Calculated properties

* 4H-silicon carbide, (0001) biaxial strain, ε = +3%: DFT (PBE) volume 11.1 Å³/atom; vs measured: unstrained SiC (24-layer polytype, R3m): volume 10.37 Å³/atom (diffraction)
* neodymium chromium germanide (NdCrGe₃) [P6₃/mmc]: DFT (PBE) (remark: 4f levels left out) calculated gap between filled and empty bands at the mesh's k-points, which can be wider than the band gap (0 if under 0.1 eV) 0.00 eV
* lithium chromium sulfide (LiCrS₂) [C2/m], (001) biaxial strain, ε = -1.6%: MACE-MPA-0 (machine-learned potential) volume 15.6 Å³/atom; vs measured: unstrained LiCrS2 (P-3m1): volume 15.57 Å³/atom (diffraction)
* titanium vanadium niobium oxide (TiV₂NbO₈) [Cmm2]: DFT (PBEsol) energy of formation -2.69 eV/atom
* H₂Mg₂SiO₅ [Imm2], +2% equibiaxial strain in (001), other strain components zero: HSE06@PBE calculated band gap 6.05 eV
* intermetallic Fe₂Tl [Cmmm]: DFT (PBE) (remark: not the ground state) calculated band gap 0.00 eV
* ordered Ge₀.₉Si₀.₁ [R3m], (0001) biaxial strain, ε = -1%: DFT (PBEsol) lattice constant a 3.952 Å, lattice constant c 49.00 Å, density 5.123 g/cm³, mean distance to the nearest neighbour 2.422 Å, shortest distance from Ge to its first shell of neighbours 2.396 Å, longest distance from Ge to its first shell of neighbours 2.457 Å
* lead bismuth tantalum oxide (Pb₂BiTaO₆) [Pmm2]: r2SCAN+rVV10 (remark: doubtful: it includes the strain energy of another functional's geometry) energy of formation -1.93 eV/atom
* lutetium gallium aluminum sulfide (LuGa₂AlS₆) [R3]: SevenNet-l3i5+D3(BJ) (machine-learned potential) lowest optical phonon at the zone centre (negative if imaginary) 68.53 cm⁻¹
* intermetallic Fe₂PtCo [Pmmm]: DFT (PBE) net moment 1.91 μB/atom
* zirconium tin telluride (ZrSnTe₄), 2D sheet, isotropic in-plane strain of +1%: DFT (PBE) work function 5.34 eV
* HfSiGe₂ [R3m]: DFT (PBE) energy of formation 0.32 eV/atom
* Ge₂Y₂Te₅ [P3̄m1], (0001) biaxial strain, ε = +3%: rev-vdW-DF2 energy relative to the unstrained cell 11.89 meV/atom, mean in-plane stress, positive in tension 2.014 GPa
* PbS2O5 [P21/c]: HSE06@PBE calculated smallest direct gap 5.095 eV
* demicheleite-(Br) (bismuth sulfide bromide) [Pnma]: CHGNet 0.3.0+D3(BJ) (machine-learned potential) (remark: doubtful: it relaxed to a cell whose proportions differ from the given one's by over 8%) volume 25.2 Å³/atom; vs measured: volume 26.00 Å³/atom (diffraction)
* IrNi₃Ge₂Si₂ [Pm], at a pressure of 3 GPa: PET-OMAD-S (machine-learned potential) volume 12.9 Å³/atom
* rock-salt lanthanum antimonide: DFT (PBEsol) mean Fermi velocity 5.173 10⁵ m/s
* Na₂Pb₆BiSbO₁₂ [R3̄]: DFT (PBE) energy of formation -1.15 eV/atom
* tungsten disulphide [P6₃/mmc], uniaxially strained by +1% along [112̄0]: PET-OMAD-S+D3(BJ) (machine-learned potential) (remark: without LO-TO splitting) top optical phonon 437 cm-1; vs measured: unstrained WS2 (P63/mmc): highest zone-centre phonon 438.3 cm⁻¹ (powder, 300 K, infrared reflectance)
* hafnium vanadium niobium nitride (HfVNb₂N₄) [Pmm2]: MACE-MPA-0 (machine-learned potential) volume 10.5 Å³/atom
* ordered GaTe₀.₅Se₀.₅ [Cm]: PBE+D3(BJ) (remark: doubtful) lattice constant c 5.293 Å
* CsCl-type PdMg [Pm3̄m]: SevenNet-l3i5 (machine-learned potential) bulk modulus 97 GPa
* zirconium platinum selenide (ZrPtSe₄) [P2/m]: PBE+D3(BJ) mean distance from the Zr site to its 6 nearest neighbours 2.680 Å
* lanthanum tantalate [Cmc2₁]: DFT (PBEsol) lattice constant a 3.945 Å, lattice constant b 14.65 Å, lattice constant c 5.603 Å, density 7.873 g/cm³, mean distance to the nearest neighbour 2.020 Å, shortest distance from Ta to its first shell of neighbours 1.906 Å; vs measured: a = 3.931, b = 14.793, c = 5.618 Å (diffraction, on the paper's own axes)
* chalcopyrite magnesium silicon arsenide: MACE-MPA-0 (machine-learned potential) shear modulus (Hill average) 25.21 GPa, Young's modulus (Hill average) 67.39 GPa, elastic constant C11 104.9 GPa, elastic constant C12 62.74 GPa, elastic constant C13 58.44 GPa, elastic constant C33 69.72 GPa
* intermetallic W₃Al [Pm3̄n]: r2SCAN meta-GGA Poisson's ratio (Hill average) 0.257, longitudinal speed of sound in a polycrystal 5.511 km/s, transverse speed of sound in a polycrystal 3.152 km/s, elastic Debye temperature 419.5 K
* intermetallic LiPd₂Sn [Fm3̄m]: r2SCAN meta-GGA volume 15.6 Å³/atom; vs measured: volume 15.36 Å³/atom (diffraction)
* cesium potassium calcium arsenide (CsKCa₂As₂) [Pmmm], with the lattice vectors of CsKCa₂P₂: DFT-LDA density of states within about 0.2 eV of the Fermi level 0.308 states/eV per atom
* intermetallic Cu₃In₄ [I4/mmm], (100) biaxial strain, ε = +3%: DFT (PBEsol) calculated band gap 0.00 eV
* intermetallic Mn₂Ni₃Zn [P4/mmm]: DFT (PBEsol) (remark: doubtful) net moment 1.44 μB/atom
* intermetallic Zn₂PbBi [Pm]: DFT-LDA (remark: doubtful: it includes the strain energy of another functional's geometry) energy of formation 0.17 eV/atom
* intermetallic MnFe₂Ni₅ [C222], (001) biaxial strain, ε = +3%: MACE-MPA-0 (machine-learned potential) energy relative to the unstrained cell 21.42 meV/atom, mean in-plane stress, positive in tension 9.505 GPa